Computed values

boron nitride (space group P-6m2) by r2SCAN+rVV10 -> theoretical smallest direct gap 5.063 eV; vs observed: BN (hexagonal (h-BN), P63/mmc): smallest direct gap = 6.4 eV (film, 300 K, photocurrent spectroscopy)